Task: estimate the r²SCAN shifted to the HSE06 gap result for CsLiOs2O8 (space group C2/m).
Answer: long-wavelength refractive index 1.91, high-frequency dielectric constant ε∞ 3.66, n at 589 nm 1.97, Δn (long-wavelength limit) 0.136, birefringence at 589 nm 0.167 and photon energy hν at the 1 per micron onset of direct absorption 1.84 eV

Q: What does r²SCAN shifted to the HSE06 gap give for Mo3ZrNa2O12 (space group #15)?
A: The long-wavelength refractive index is 2.12, the high-frequency dielectric constant ε∞ is 4.50, the n at 589 nm is 2.19, the Δn (long-wavelength limit) is 0.079, the birefringence at 589 nm is 0.087 and the Abbe number Vd is 24.

Q: What does r²SCAN shifted to the HSE06 gap give for Al4CON2 (space group #121)?
A: The long-wavelength refractive index is 2.11, the high-frequency dielectric constant ε∞ is 4.44, the n at 589 nm is 2.16, the Δn (long-wavelength limit) is 0.011, the birefringence at 589 nm is 0.012 and the Abbe number Vd is 28.

Q: What does r²SCAN shifted to the HSE06 gap give for Sr2As2S5 (space group #29)?
A: The long-wavelength refractive index is 2.58, the high-frequency dielectric constant ε∞ is 6.65, the n at 589 nm is 3.00, the Δn (long-wavelength limit) is 0.072, the birefringence at 589 nm is 0.320 and the photon energy hν at the 1 per micron onset of direct absorption is 2.05 eV.

Task: estimate the r²SCAN+rVV10 shifted to the HSE06 gap result for YTlFr2I6 (space group #225).
Answer: long-wavelength refractive index 1.98, high-frequency dielectric constant ε∞ 3.91, n at 589 nm 2.06, Abbe number Vd 16, photon energy hν at the 1 per micron onset of direct absorption 3.97 eV and calculated absorption onset relative to the band gap 0.22 eV

Task: estimate the r²SCAN+rVV10 shifted to the HSE06 gap result for UAgCl6 (space group #12).
Answer: long-wavelength refractive index 2.03, high-frequency dielectric constant ε∞ 4.12, n at 589 nm 2.18, Δn (long-wavelength limit) 0.146, birefringence at 589 nm 0.270 and photon energy hν at the 1 per micron onset of direct absorption 2.55 eV

Task: estimate the r²SCAN shifted to the HSE06 gap + spin-orbit coupling result for BaSr2CaTe4 (space group P2/m).
Answer: long-wavelength refractive index 2.36, high-frequency dielectric constant ε∞ 5.58, n at 589 nm 2.56, Δn (long-wavelength limit) 0.004, birefringence at 589 nm 0.010 and photon energy hν at the 1 per micron onset of direct absorption 2.73 eV

Task: estimate the r²SCAN+rVV10 shifted to the HSE06 gap result for Rh2SeSBr2 (space group #8).
Answer: long-wavelength refractive index 3.03, high-frequency dielectric constant ε∞ 9.15, n at 589 nm 3.72, Δn (long-wavelength limit) 0.504, birefringence at 589 nm 0.556 and photon energy hν at the 1 per micron onset of direct absorption 2.04 eV

Task: estimate the r²SCAN shifted to the HSE06 gap + spin-orbit coupling result for C8H20Cl4N2Pb (space group #14).
Answer: long-wavelength refractive index 1.75, high-frequency dielectric constant ε∞ 3.06, n at 589 nm 1.80, Δn (long-wavelength limit) 0.031, birefringence at 589 nm 0.046 and Abbe number Vd 17

Q: What does r²SCAN+rVV10 shifted to the HSE06 gap give for C32H22F10N2O6 (space group #2)?
A: The long-wavelength refractive index is 1.74, the high-frequency dielectric constant ε∞ is 3.04, the n at 589 nm is 1.80, the Δn (long-wavelength limit) is 0.426, the birefringence at 589 nm is 0.512 and the Abbe number Vd is 15.

Q: What does r²SCAN+rVV10 shifted to the HSE06 gap give for ZnLaAsSe (space group #166)?
A: The long-wavelength refractive index is 3.06, the high-frequency dielectric constant ε∞ is 9.38, the n at 589 nm is 3.53, the Δn (long-wavelength limit) is 0.245, the birefringence at 589 nm is 0.271 and the photon energy hν at the 1 per micron onset of direct absorption is 1.67 eV.

Q: What does r²SCAN shifted to the HSE06 gap give for Sr6HoScB6O18 (space group #148)?
A: The long-wavelength refractive index is 1.72, the high-frequency dielectric constant ε∞ is 2.95, the n at 589 nm is 1.74, the Δn (long-wavelength limit) is 0.012, the birefringence at 589 nm is 0.013 and the Abbe number Vd is 63.

Task: estimate the r²SCAN shifted to the HSE06 gap result for MgBaSbF7 (space group #14).
Answer: long-wavelength refractive index 1.58, high-frequency dielectric constant ε∞ 2.49, n at 589 nm 1.60, Δn (long-wavelength limit) 0.013, birefringence at 589 nm 0.015 and Abbe number Vd 47

Task: estimate the r²SCAN shifted to the HSE06 gap result for CuPtSbSe3 (space group P212121).
Answer: long-wavelength refractive index 4.35, high-frequency dielectric constant ε∞ 18.9, n at 589 nm 4.33, Δn (long-wavelength limit) 0.399, birefringence at 589 nm 0.080 and photon energy hν at the 1 per micron onset of direct absorption 1.13 eV

Q: What does r²SCAN+rVV10 shifted to the HSE06 gap give for C8H6BrCl3O (space group #2)?
A: The long-wavelength refractive index is 1.80, the high-frequency dielectric constant ε∞ is 3.23, the n at 589 nm is 1.84, the Δn (long-wavelength limit) is 0.305, the birefringence at 589 nm is 0.341 and the Abbe number Vd is 26.

Q: What does r²SCAN shifted to the HSE06 gap + spin-orbit coupling give for CaSrAt4 (space group #10)?
A: The long-wavelength refractive index is 2.10, the high-frequency dielectric constant ε∞ is 4.41, the n at 589 nm is 2.22, the Δn (long-wavelength limit) is 0.021, the birefringence at 589 nm is 0.030 and the Abbe number Vd is 12.

Task: estimate the r²SCAN shifted to the HSE06 gap result for Cd3Cu2P10 (space group #160).
Answer: long-wavelength refractive index 3.36, high-frequency dielectric constant ε∞ 11.3, n at 589 nm 4.07, Δn (long-wavelength limit) 0.020, birefringence at 589 nm 0.032 and photon energy hν at the 1 per micron onset of direct absorption 1.69 eV

Task: estimate the r²SCAN shifted to the HSE06 gap result for CsSbF6 (cesium hexafluoroantimonate) (space group #166).
Answer: long-wavelength refractive index 1.42, high-frequency dielectric constant ε∞ 2.02, n at 589 nm 1.43, Δn (long-wavelength limit) 0.008, birefringence at 589 nm 0.009 and Abbe number Vd 89
Measurements on CsSbF6 (R-3) find a refractive index of 1.4 (powder, at 589 nm, in the basal plane, grain immersion in white light).

Task: estimate the r²SCAN shifted to the HSE06 gap result for HfNaAsSe (space group #160).
Answer: long-wavelength refractive index 3.17, high-frequency dielectric constant ε∞ 10.1, n at 589 nm 4.73, Δn (long-wavelength limit) 0.583, birefringence at 589 nm 1.725 and photon energy hν at the 1 per micron onset of direct absorption 1.96 eV

Q: What does r²SCAN+rVV10 shifted to the HSE06 gap give for Li2SeO3 (space group #2)?
A: The long-wavelength refractive index is 1.73, the high-frequency dielectric constant ε∞ is 2.99, the n at 589 nm is 1.75, the Δn (long-wavelength limit) is 0.161, the birefringence at 589 nm is 0.172 and the Abbe number Vd is 42.

Q: What does r²SCAN+rVV10 shifted to the HSE06 gap give for SiSCl (space group #2)?
A: The long-wavelength refractive index is 1.93, the high-frequency dielectric constant ε∞ is 3.73, the n at 589 nm is 1.98, the Δn (long-wavelength limit) is 0.179, the birefringence at 589 nm is 0.196 and the Abbe number Vd is 27.

Q: What does r²SCAN+rVV10 shifted to the HSE06 gap give for C10H18O4 (space group P-1)?
A: The long-wavelength refractive index is 1.57, the high-frequency dielectric constant ε∞ is 2.45, the n at 589 nm is 1.58, the Δn (long-wavelength limit) is 0.113, the birefringence at 589 nm is 0.121 and the Abbe number Vd is 63.

Q: What does r²SCAN+U shifted to the HSE06 gap give for Ni5Se4O12Br2 (space group #2)?
A: The long-wavelength refractive index is 1.95, the high-frequency dielectric constant ε∞ is 3.80, the n at 589 nm is 2.00, the Δn (long-wavelength limit) is 0.056, the birefringence at 589 nm is 0.060 and the Abbe number Vd is 28.

Task: estimate the r²SCAN shifted to the HSE06 gap result for alpha-SnF2 (space group C2/c).
Answer: long-wavelength refractive index 1.86, high-frequency dielectric constant ε∞ 3.47, n at 589 nm 1.93, Δn (long-wavelength limit) 0.086, birefringence at 589 nm 0.111 and Abbe number Vd 18

Task: estimate the r²SCAN shifted to the HSE06 gap result for ZnSn2O5 (space group Cmcm).
Answer: long-wavelength refractive index 1.88, high-frequency dielectric constant ε∞ 3.54, n at 589 nm 1.92, Δn (long-wavelength limit) 0.043, birefringence at 589 nm 0.044 and Abbe number Vd 29

Task: estimate the r²SCAN+rVV10 shifted to the HSE06 gap result for K3OBr (space group P4/mbm).
Answer: long-wavelength refractive index 1.64, high-frequency dielectric constant ε∞ 2.70, n at 589 nm 1.72, Δn (long-wavelength limit) 0.001, birefringence at 589 nm 0.001 and photon energy hν at the 1 per micron onset of direct absorption 2.25 eV

Task: estimate the r²SCAN+rVV10 shifted to the HSE06 gap result for In2GeI8 (space group C2/m).
Answer: long-wavelength refractive index 2.28, high-frequency dielectric constant ε∞ 5.20, n at 589 nm 2.46, Δn (long-wavelength limit) 0.115, birefringence at 589 nm 0.156 and photon energy hν at the 1 per micron onset of direct absorption 2.61 eV

Q: What does r²SCAN shifted to the HSE06 gap give for PaO2HSe (space group #11)?
A: The long-wavelength refractive index is 3.11, the high-frequency dielectric constant ε∞ is 9.68, the n at 589 nm is 3.36, the Δn (long-wavelength limit) is 0.085, the birefringence at 589 nm is 0.477 and the photon energy hν at the 1 per micron onset of direct absorption is 1.34 eV.

Task: estimate the r²SCAN shifted to the HSE06 gap result for MgRaF4 (space group #36).
Answer: long-wavelength refractive index 1.51, high-frequency dielectric constant ε∞ 2.29, n at 589 nm 1.52, Δn (long-wavelength limit) 0.012, birefringence at 589 nm 0.012 and Abbe number Vd 100

Q: What does r²SCAN shifted to the HSE06 gap give for RhLiCsF6 (space group #149)?
A: The long-wavelength refractive index is 1.56, the high-frequency dielectric constant ε∞ is 2.42, the n at 589 nm is 1.60, the Δn (long-wavelength limit) is 0.049, the birefringence at 589 nm is 0.086 and the photon energy hν at the 1 per micron onset of direct absorption is 2.39 eV.

Q: What does r²SCAN+rVV10 shifted to the HSE06 gap give for SnCe2Cs2S6 (space group #12)?
A: The long-wavelength refractive index is 2.50, the high-frequency dielectric constant ε∞ is 6.27, the n at 589 nm is 1.74, the Δn (long-wavelength limit) is 0.456, the birefringence at 589 nm is 0.904 and the photon energy hν at the 1 per micron onset of direct absorption is 1.37 eV.

Task: estimate the r²SCAN+rVV10 shifted to the HSE06 gap result for CdLiSBr (space group #156).
Answer: long-wavelength refractive index 1.99, high-frequency dielectric constant ε∞ 3.94, n at 589 nm 2.07, Δn (long-wavelength limit) 0.091, birefringence at 589 nm 0.127 and Abbe number Vd 14